Calculated properties

crystal, symmetry, case, functional, remark, result, experimental value
W3Au, "Pm-3n, no. 223", -, r2SCAN+rVV10, -, V/N 15.9 Å³ per atom, -
Ir3Si2, "P-3m1, no. 164", under biaxial strain of +1% in the (0001) plane, vdW-DF3-opt1, -, V/N 14.3 Å³ per atom, -
BaMg2La, "Fm-3m, no. 225", -, DFT-PBEsol, -, V/N 33.9 Å³ per atom, -
BaCu2Se2, "Pnma, no. 62", under biaxial strain of +3% in the (001) plane, DFT-HSE06, -, calculated smallest valence-to-conduction band gap at the same k-point 1.716 eV; 50th-percentile optical transition energy 5.396 eV, "unstrained BaCu2Se2 (Pnma): band gap = 1.8 eV (powder, 295 K, diffuse reflectance)"
β-cristobalite SiO2, I-42d, -, DFT-PBEsol, -, ε(0) 3.9, "SiO2 (amorphous, fused silica): static permittivity = 3.75 (293 K)"
wolframite-type InVO4, P2/c, "+2% biaxial strain in the (100) plane, other dimensions held", PBE0, -, calculated energy band gap 3.63 eV, -
Ti2Co3NiAl10, Amm2, -0.8% uniaxial strain along [010], DFT-HSE06, -, calculated energy band gap 0.00 eV, -
Sc4PSe3, "I4/mmm, no. 139", in the Sc4AsSe3 lattice, DFT-r2SCAN, -, average nearest-neighbor distance ⟨dNN⟩ 2.657 Å; P-site bond length averaged over the 6 nearest neighbours 2.663 Å, -
TiV2W, "Immm, no. 71", -, SG4, -, V/N 14.5 Å³ per atom, -
TiCo2IrSi5, "P3m1, no. 156", under biaxial strain of -0.5% in the (0001) plane, DFT-r2SCAN, -, εzz (z normal to the (0001) plane) 0.556 %, -
CsKNa2Cd4P4, "I4mm, no. 107", in the CsKNa2Mg4P4 lattice, DFT-PBEsol, -, calculated energy band gap 0.30 eV, -
HfCo5, "F-43m, no. 216", -, HISS, -, V/N 13.8 Å³ per atom, -
Sc6Ga2N, "Fm-3m, no. 225", -, WC, -, "near-Fermi-level density of states (DOS, window half-width ≈ 0.2 eV) 0.866 states/eV per atom", -
CdSiO3, "Pmma, no. 51", -, rev-vdW-DF2, doubtful, direction-averaged hole mass mh (harmonic mean) 2.440 m₀, -
Ti6O, P-31c, +1% biaxial strain in the (0001) plane, DFT-r2SCAN, -, εzz (z normal to the (0001) plane) -0.547 %, -
Cu3Au-type PtCu3, -, under biaxial strain of +2% in the (110) plane, rSCAN, doubtful, mean magnitude of the group velocity on the Fermi surface 5.933 10⁵ m/s, -
ZrSeTe, "I2_12_12_1, no. 24", under uniaxial strain of +0.5% in the [010] direction, GW (G0W0@HSE06), -, lowest photon energy hν with α ≥ 10 μm⁻¹ 2.781 eV; reflectance R at λ = 589 nm 22.02 %; refractive index n (λ = 589 nm) 2.768; Im(ñ) at 589 nm 0.000; refractive index n (λ = 193 nm) 1.464; Im(ñ) at 193 nm 1.506, -
Pb4MgS3Se2, "I4mm, no. 107", "+1.5% shear, axes [100] and [001]", DFT-HSE06, "doubtful: the cells may differ in a second way, such as a distortion that only some of them made, so their differences needn't come from the stated change", average nearest-neighbor distance ⟨dNN⟩ 2.743 Å; shortest Pb nearest-neighbour distance 2.797 Å; distance from lead to the furthest atom in its first coordination sphere 3.393 Å, -
Sc3Ni, "Cmcm, no. 63", -, OFR2, doubtful: it includes the strain energy of another functional's geometry, ΔHf -0.25 eV/atom, -
Ga8P4As3Sb, "P3m1, no. 156", -, DFT-r2SCAN, -, volumetric mass density 4.819 g/cm^3; average nearest-neighbor distance ⟨dNN⟩ 2.402 Å; a 3.955 Å; c-axis length 26.15 Å; Ga-site bond length averaged over the 4 nearest neighbours 2.434 Å, -
V2Ga3Si, "Fdd2, no. 43", -, DFT (LDA), -, "near-Fermi-level density of states (DOS, window half-width ≈ 0.4 eV) 0.725 states/eV per atom", -
Cr2Se2ClI, Pmm2, "+3% biaxial strain in the (001) plane, other dimensions held", MVS, -, largest atomic spin magnetic moment 3.306 μ_B, -
RbCuGeF6, P312, -, PET-MAD-S 1.6 (machine-learned potential), -, ΔHf -2.49 eV/atom, -
SnZr3S4Se4, "P3m1, no. 156", -, r2SCAN+D3(BJ), -, volumetric mass density 4.723 g/cm^3; average nearest-neighbor distance ⟨dNN⟩ 2.586 Å; a 7.493 Å; c-axis length 6.049 Å; Sn-site bond length averaged over the 6 nearest neighbours 2.654 Å, -